DFT results

r²SCAN run on manganese iron cobalt silicide (Mn2FeCo3Si2) (R3m) finished: average volume per atom = 11 Å3/atom
HSE06 run on sodium lithium tin nitride (NaLiSn2N2) (Cm) finished: calculated band gap = 1.7 eV
r²SCAN+rVV10 run on Zn5S3F4 (C2221) finished: formation energy from the elements = -1.8 eV per atom
r²SCAN+rVV10 run on sodium lithium magnesium oxide (Na6Li6MgO7) (R-3) finished: total magnetic moment per atom = 0.0 μB per atom
r²SCAN+rVV10 run on InGaTe3 (Cc), (111) surface (remark: may be polar) finished: surface formation energy = 0.5 J/m²
r²SCAN, of the electrons alone, at long wavelengths run on Ba3Si2O7 (P21/c) finished: optical index n = 1.700, Δn = 0.022
r²SCAN run on TiMo2In (P4/nmm), (001) surface finished: work function = 3.6 eV
r²SCAN+rVV10 run on NaSrSb (P-62m) finished: total magnetic moment per atom = 0.0 μB per atom
r²SCAN run on Mg-Rh-Sn compound MgRhSn2 (P21/c) finished: average volume per atom = 20 Å3/atom
r²SCAN run on strontium tin telluride (SrSnTe2) (P-3m1), (0001) surface finished: valence band maximum below the vacuum level = 4.8 eV
r²SCAN run on titanium tin oxide (TiSnO3) (R3m) finished: calculated band gap = 1.9 eV [expt.: TiSnO3 (R-3): band gap = 1.82 eV (powder, diffuse reflectance)]
r²SCAN run on CaCO3 (calcium carbonate) (R3m) finished: average volume per atom = 11 Å3/atom [expt.: CaCO3 (R-3c): volume = 12.27 Å³/atom (diffraction)]
r²SCAN run on Y-Mg compound Y9Mg17 (Cmmm) (remark: the magnetic order is undecided) finished: largest site-resolved magnetic moment = 0.28 μB, magnetic polarization J = 0.03 T, spin polarization ratio at the Fermi energy (absolute value) = 6 %, energy by which FM order is favored over the best competing order = -1 meV per magnetic atom
r²SCAN run on double perovskite Sr2InTaO6 finished: calculated band gap = 4.8 eV [expt.: band gap = 3.84 eV (powder, diffuse reflectance)]
r²SCAN run on GdCu8Mg3SbSi4Te3Se12 (Pm) finished: calculated band gap = 0.6 eV
r²SCAN run on iridium silicide (Ir2Si) (P2/m) finished: total magnetic moment per atom = 0.0 μB per atom
r²SCAN run on lutetium nickel germanide (Lu2NiGe6) (C2/m), (221) surface, NSP calculation finished: surface formation energy = 1.2 J/m²
r²SCAN run on Ni6GeP2 (P-62c), (11-22) surface, no spin finished: surface formation energy = 1.2 J/m²
derived from HSE06, and from the study of doping limits (r²SCAN+rVV10, against HSE06's band edges) run on cesium lanthanum silver telluride (CsLa2AgTe4) (P21/c) finished: doping-limit window width = 0.52 eV
r²SCAN+U run on strontium manganese oxide (Sr16Mn8O29) (P1) finished: B0 = 114 GPa
r²SCAN run on Na2Si6O13 (P21) finished: formation energy from the elements = -2.9 eV per atom
r²SCAN run on scandium manganese silicide (ScMnSi) (Pnma) finished: total magnetic moment per atom = 0.0 μB per atom
r²SCAN+rVV10 run on Na3SbO (Cm) finished: formation energy from the elements = -1.0 eV per atom
r²SCAN run on strontium magnesium oxide (SrMgO2) (Pnma), (001) surface finished: surface formation energy = 1.2 J/m²
r²SCAN+rVV10 run on Cs2ZrO3 (caesium zirconate) (Cmce) finished: density = 4.65 g/cm^3, E_coh = 5.32 eV per atom [expt.: Cs2ZrO3 (orthorhombic, Cmcm): density = 5.2 g/cm³ (theoretical (X-ray) density)]
derived from HSE06, and from the study of self-trapping (r²SCAN, with the carrier's self-interaction removed), with any spin-orbit correction run on K17CuC18O18N18 (C2) finished: calculated energy gap, corrected for any spin-orbit coupling, minus the depth of the self-trapped hole (STH) state measured from the VBM = 2.15 eV
r²SCAN run on NaSc2Ti4Nb4N11 (P-3m1) finished: signed distance to the hull of all other phases (positive above) = 33 meV atom⁻¹, DOS at EF = 0.11 per eV per atom
r²SCAN run on chalcopyrite BeSiN2 (I-42d) finished: average volume per atom = 8 Å3/atom [expt.: BeSiN2 (Pna21): volume = 8.36 Å³/atom (diffraction)]
r²SCAN run on calcium titanium nitride (CaTiN2) (Pmmn), (101) surface finished: surface formation energy = 1.3 J/m²
RPBE run on hafnium bismuth nitride (Hf2Bi2N) (P-3m1), (0001) surface, slab: large finished: RPBE adsorption energy of O = 2.41 eV
HSE06 run on CuInAsO3I (P-1) finished: calculated band gap = 2.2 eV
r²SCAN run on K-Y-Pt compound KYPt4 (F-43m) finished: average volume per atom = 19 Å3/atom